First-principles data

Calculations on monoclinic Pt5P2 in C2/c with PBE yield a shear modulus of 34 GPa and an elastic modulus of 95 GPa.

Calculations on orthorhombic FeVMoO7 in Pmn21 with r2SCAN+U yield a maximum atomic magnetic moment μ_max of 3.98 μB, a Js of 0.00 T and a magnetic energy difference ΔE = E_other − EFM (lowest-energy other order) of -6 meV per magnetic atom. Experimentally, FeVMoO7 (P-1) has an ordered moment of 4 μB (for Fe, at 4 K, by neutron diffraction).

With HSEsol, we obtain for cubic Cs2PbSnI6 in Fm-3m a theoretical band gap of 1.1 eV. Measurements on Cs2PbSnI6 (alloy, Pnma) find a band gap of 1.35 eV (film, optical absorption onset).

Calculations on monoclinic Li3Ni4MnO8 in C2/m with r2SCAN yield a theoretical band gap of 0.0 eV.